Simulation summary

Within PBE+D3, CdI2-type SnSe2 (+3% [1-100] uniaxial strain) is found to have a strain energy of 6.095 meV per atom and a stress along the uniaxial loading direction (positive for tension) of 2.468 GPa.
WCr3O12 (space group Pm, #6) (+3% isotropic strain within the (001) plane) was studied in r²SCAN+rVV10, where its calculated minimum direct energy gap equals 1.433 eV.
Within LAK, Cs2CoSiO4 (space group Cmc2_1, #36) (magnetic ordering: ferromagnetic) (remark: doubtful: it includes the strain energy of another functional's geometry) is found to have an enthalpy of formation of -2.27 eV/atom.
A two-dimensional crystal of Nb2CO2 (ε_biax = -1% in plane) was studied in r²SCAN, where its electronic DOS in a window of about ±0.2 eV centered on the Fermi energy equals 0.191 states/eV per atom, its strain energy equals 4.521 meV per atom and its average in-plane stress (tensile positive) equals -4.170 N/m.
CoMg (space group P-6m2) was studied in GGA-PBEsol, where its D_calc equals 4.981 g cm⁻³, its mean nearest-neighbour (NN) spacing equals 2.653 Å, its a-axis length equals 2.744 Å, its unit cell dimension c equals 4.257 Å and its ⟨d⟩ from the Mg site to its 12 NNs equals 2.698 Å.
Within GGA-PBE, YPt2Si2 (space group I4/mmm, #139) is found to have an electronic DOS in a window of about ±0.2 eV centered on the Fermi energy of 0.576 states/eV per atom.
Within DFT-LDA, Bi3SbS3Te3 (space group R3m, #160) is found to have a calculated minimum direct energy gap of 0.447 eV.
Within PET-OMat-S (machine-learned potential), full-Heusler VCo2Sn is found to have an enthalpy of formation of -0.08 eV/atom.
Sr2Fe2Zn5F18 (space group P-1, #2) was studied in r²SCAN, where its net magnetization equals 0.30 μ_B/atom.
Within r²SCAN, CrOsO6 (space group P4/mbm) (+1% biaxial strain in the (001) plane) is found to have an a-axis length of 5.142 Å, a unit cell dimension c of 7.330 Å, a D_calc of 5.796 g cm⁻³, a mean nearest-neighbour (NN) spacing of 1.833 Å and a strain perpendicular to the (001) plane of -0.086 %.
Within PET-MAD-S 1.6 (machine-learned potential), ZrN (space group P6_3/mmc, #194) is found to have a lowest optical-branch frequency at the BZ center (negative for an imaginary mode) of 169.5 1/cm.
HfZrCrN3 (space group P3m1, #156) was studied in WC (remark: doubtful: it includes the strain energy of another functional's geometry), where its enthalpy of formation equals -1.43 eV/atom.
Within PET-OMat-S (machine-learned potential), rock-salt AlSb (P = 0.5 GPa) is found to have a relative enthalpy (H − H_wurtzite) of 199.0 meV per atom.
V2WMoS8 (space group Pmm2, #25) (+0.75% isotropic strain within the (010) plane) was studied in PBE+D3(BJ), where its strain energy equals 1.262 meV per atom and its mean biaxial stress (tension positive) equals 1.816 GPa.
Sc3GaAl2N6 (space group Amm2, #38) was studied in r²SCAN, where its a-axis length equals 4.433 Å, its b-axis lattice constant equals 3.464 Å, its unit cell dimension c equals 18.55 Å, its D_calc equals 3.994 g cm⁻³ and its mean nearest-neighbour (NN) spacing equals 1.974 Å.
Within GGA-PBE, GaAl3O6 (space group Cm, #8) (+0.8% [001] uniaxial strain) is found to have a calculated minimum direct energy gap of 4.161 eV. In experiments on GaAl3O6 (alloy, R-3c), the band gap is 7.88 eV (film, XPS energy-loss onset).
Within r²SCAN, Sr2Hf2O5Te (space group I422, #97) (P = 6 GPa) is found to have a harmonic average of the effective mass of holes over crystal directions of 0.363 m_e.
Within r²SCAN+rVV10, GeSc2Se2Te2 (space group I-4m2) is found to have a calculated band gap Eg of 0.24 eV.
Within GGA-PBEsol, VTiTaC3 (space group I4mm, #107) ((001) biaxial strain, ε∥ = +1.6%, ε⊥ = 0) is found to have an electronic DOS in a window of about ±0.2 eV centered on the Fermi energy of 0.449 states/eV per atom, a strain energy of 11.97 meV per atom and a mean biaxial stress (tension positive) of 11.59 GPa.
Within DFT-LDA, SiGe5 (space group I-4m2, #119) is found to have a lowest optical-branch frequency at the BZ center (negative for an imaginary mode) of 77.44 1/cm.
Lu2ScTl9 (space group P-3m1, #164) was studied in GGA-PBEsol (remark: doubtful: it includes the strain energy of another functional's geometry), where its enthalpy of formation equals -0.18 eV/atom.
Ruddlesden–Popper Gd2Ti2O5S2 was studied in PBE+U, where its cell volume per atom equals 15.4 Å³/atom.
Within GGA-PBEsol, KSrCO3F (space group P-6m2, #187) (-0.75% [0001] uniaxial strain) is found to have a static relative permittivity of 15.6.
ScTaO4 (space group Cmc2_1, #36) (P = 5 GPa) was studied in r²SCAN (remark: doubtful), where its harmonic average of the effective mass of holes over crystal directions equals 1.570 m_e.
Within r²SCAN, a two-dimensional crystal of ZrCl (ε_biax = +1.6% in plane) (remark: without LO-TO splitting) is found to have an ω_max(Γ) of 302 1/cm.
SbVC2 (space group P6_3mc, #186) was studied in PET-OMat-S (machine-learned potential), where its VRH shear modulus G equals 38.20 GPa, its aggregate Young's modulus Y (VRH) equals 102.5 GPa, its elastic modulus C11 equals 199.8 GPa, its elastic modulus C12 equals 103.9 GPa, its elastic modulus C13 equals 66.93 GPa and its elastic modulus C33 equals 132.3 GPa.
YRe2SiC (space group Cmcm) was studied in GGA-PBEsol, where its enthalpy of formation equals -0.48 eV/atom.
Cr2Rh3Sb (space group P-3m1, #164) was studied in GGA-PBE, where its cell volume per atom equals 15.2 Å³/atom.
Sc4InN5 (space group R-3m, #166) (+1.5% uniaxial deformation along [11-20], cell otherwise fixed) was studied in r²SCAN, where its harmonic average of the effective mass of holes over crystal directions equals 0.414 m_e, its strain energy equals 2.934 meV per atom and its stress along the uniaxial loading direction (positive for tension) equals 5.881 GPa.
CoAgCu (space group Imm2, #44) was studied in SevenNet-0 (machine-learned potential), where its lowest optical-branch frequency at the BZ center (negative for an imaginary mode) equals 99.08 1/cm.
Mg2Cl3Br (space group P3m1, #156) was studied in PBE+D3(BJ) (remark: without LO-TO splitting), where its ω_max(Γ) equals 378 1/cm.
Within GGA-PBE, AgCuAl (space group Imm2, #44) (+3% [001] uniaxial strain) is found to have an electronic DOS in a window of about ±0.2 eV centered on the Fermi energy of 0.242 states/eV per atom, a mean Fermi speed of 11.00 10⁵ m/s, a strain energy of 1.604 meV per atom and a stress along the uniaxial loading direction (positive for tension) of 1.134 GPa.